DFT results

Compound	Space group	System	Method	Remark	Result	experiment
bismuthinite (bismuth(III) sulfide)	Pnma	-	RPBE	it relaxed far from the starting structure; from a calculation that gave no moduli	elastic stiffness c11 2.3 GPa; elastic stiffness c12 1.2 GPa; elastic stiffness c13 4.1 GPa; elastic stiffness c33 18.8 GPa; elastic stiffness c44 16.8 GPa; elastic stiffness c66 -1.1 GPa	-
cubic lanthana	-	-	revPBE+D3	-	ΔHf -3.40 eV/atom	La2O3 (P-3m1): formation enthalpy = -1790 kJ/mol (298 K, thermochemical tables)
cesium silver antimony chloride double perovskite	-	at the r2SCAN+rVV10 geometry	HSE06 with spin-orbit coupling	-	computed min. direct gap 3.16 eV	-
monoclinic perovskite bismuth manganite	C2/c	-	vdW-DF-cx	-	cell length a 9.510 angstrom; b-axis lattice constant 5.507 angstrom; unit-cell edge length c 9.644 angstrom; β angle 108.58 degrees	a = 9.541, b = 5.613, c = 9.863 Å (polycrystal, 300 K, neutron powder diffraction, on the paper's own axes)